{"compound": "SrAgAs", "space_group": "P63/mmc", "method": "r2SCAN+rVV10", "total magnetic moment per atom [μB per atom]": 0.0}
{"compound": "rock-salt BaO", "method": "DD-r2SCANH with spin-orbit coupling", "calculated E_g [eV]": 4.1, "experimental value": "band gap = 4.0 eV (rocksalt)"}
{"compound": "ZnMn2Sr2As2O2", "space_group": "I4/mmm", "method": "DFT (r2SCAN)", "largest atomic magnetic moment [μB]": 3.89, "μ_0M_s [T]": 0.00, "magnetic energy difference ΔE = E_other − E_FM (lowest-energy other order) [meV per magnetic atom]": -505}
{"compound": "RbCuSc2Se4", "space_group": "Cmcm", "method": "r2SCAN+rVV10", "E_form [eV per atom]": -1.6}
{"compound": "V2O5", "space_group": "Pnma", "method": "r2SCAN+rVV10", "calculated E_g [eV]": 2.3, "experimental value": "V2O5 (Pmmn): band gap = 2.1 eV"}
{"compound": "CsKV2S4", "space_group": "I-4", "method": "DFT (PBE)", "D_calc [g/cm^3]": 2.91, "ΔE vs. competing phases [meV atom⁻¹]": 139, "cohesive energy [eV per atom]": 4.07, "Fermi-level density of states [per eV per atom]": 0.42}
{"compound": "matlockite-type BaClF", "space_group": "P4/nmm", "method": "PBE0", "calculated E_g [eV]": 7.6}
{"compound": "Sn2InCsTe6", "space_group": "P1", "method": "HSEsol", "total magnetic moment per atom [μB per atom]": 0.0}
{"compound": "PtPdGe", "space_group": "P4/nmm", "method": "DFT (r2SCAN)", "E_form [eV per atom]": -0.5}
{"compound": "Mn2Zn", "space_group": "I4/mmm", "method": "DFT (r2SCAN)", "cell volume per atom [Å³/atom]": 14}
{"compound": "NpCuCsS3", "space_group": "Cmcm", "method": "DFT (r2SCAN)", "D_calc [g/cm^3]": 5.51, "cohesive energy [eV per atom]": 4.53}
{"compound": "NaNbV2O8", "space_group": "Pmn21", "method": "r2SCAN+rVV10", "D_calc [g/cm^3]": 3.82, "ΔE vs. competing phases [meV atom⁻¹]": 30, "cohesive energy [eV per atom]": 6.00}
{"compound": "UAuSe", "space_group": "I4/mmm", "method": "DFT (PBE)", "total magnetic moment per atom [μB per atom]": 1.0}
{"compound": "Re3Ta4Si", "space_group": "I4/mcm", "method": "DFT (r2SCAN)", "E_form [eV per atom]": -0.3}
{"compound": "LiOH", "space_group": "Imm2", "method": "r2SCAN+rVV10", "cell volume per atom [Å³/atom]": 7, "experimental value": "LiOH (P4/nmm): volume = 9.08 Å³/atom (diffraction)"}
{"compound": "Mn3MoB4", "space_group": "Imm2", "method": "DFT (r2SCAN)", "E_form [eV per atom]": -0.5}
{"compound": "InBF4", "space_group": "I4_1/a", "method": "DFT (PBE)", "E_form [eV per atom]": -2.6}
{"compound": "PdCsI3", "space_group": "Pm-3m", "method": "r2SCAN+rVV10", "D_calc [g/cm^3]": 5.85, "ΔE vs. competing phases [meV atom⁻¹]": 0, "cohesive energy [eV per atom]": 2.80, "Fermi-level density of states [per eV per atom]": 0.26}
{"compound": "Fe2LiOF5", "space_group": "C2", "method": "PBE+U", "total magnetic moment per atom [μB per atom]": 0.0}
{"compound": "NiKSb", "space_group": "Pnma", "method": "DFT (r2SCAN)", "E_form [eV per atom]": -0.3}
{"compound": "ZnGe5As2", "space_group": "P2", "method": "r2SCAN+rVV10", "cell volume per atom [Å³/atom]": 22}
{"compound": "LiCaPaF8", "space_group": "I-4", "method": "hybrid DFT (HSE06)", "calculated minimum direct band gap [eV]": 6.50}
{"compound": "Li5CuO3", "space_group": "P2/m", "method": "r2SCANh", "calculated E_g [eV]": 2.7}
{"compound": "CoBa2F6", "space_group": "I4/mmm", "method": "DFT (r2SCAN)", "D_calc [g/cm^3]": 5.49, "cohesive energy [eV per atom]": 5.10}
{"compound": "Sn3PdSr", "space_group": "I4mm", "method": "DFT (r2SCAN)", "D_calc [g/cm^3]": 6.94, "ΔE vs. competing phases [meV atom⁻¹]": -18, "cohesive energy [eV per atom]": 3.73, "Fermi-level density of states [per eV per atom]": 0.36}
{"compound": "TiYSi", "space_group": "P4/nmm", "system": "non-spin-polarized", "method": "r2SCAN+D4", "cell volume per atom [Å³/atom]": 20}
{"compound": "CsNa2Cu3P2", "space_group": "R-3m", "method": "HSEsol", "calculated minimum direct band gap [eV]": 1.08, "D_calc [g/cm^3]": 4.12}
{"compound": "BiBaCs", "space_group": "P6_3/mmc", "method": "DFT (PBEsol)", "PBEsol orientation-averaged coefficient of linear thermal expansion α at room temperature in the full quasiharmonic approximation [10⁻⁶/K]": 32.9, "proportion of the expansion from γ > 0 modes offset by γ < 0 modes at room temperature in PBEsol [%]": 0.0}
{"compound": "SrSO4", "space_group": "I4_1/amd", "method": "DFT (r2SCAN)", "D_calc [g/cm^3]": 3.62, "cohesive energy [eV per atom]": 5.07, "experimental value": "SrSO4 (celestine, Pnma): density = 4 g/cm³"}
{"compound": "MgPr2Ge2", "space_group": "P4/mbm", "method": "DFT (r2SCAN)", "E_form [eV per atom]": -0.9}
{"compound": "InBaLiP2", "space_group": "P3m1", "method": "DFT (PBE)", "D_calc [g/cm^3]": 4.23, "cohesive energy [eV per atom]": 3.30}
{"compound": "Pb5La4", "space_group": "C2/m", "method": "DFT (r2SCAN)", "cell volume per atom [Å³/atom]": 33}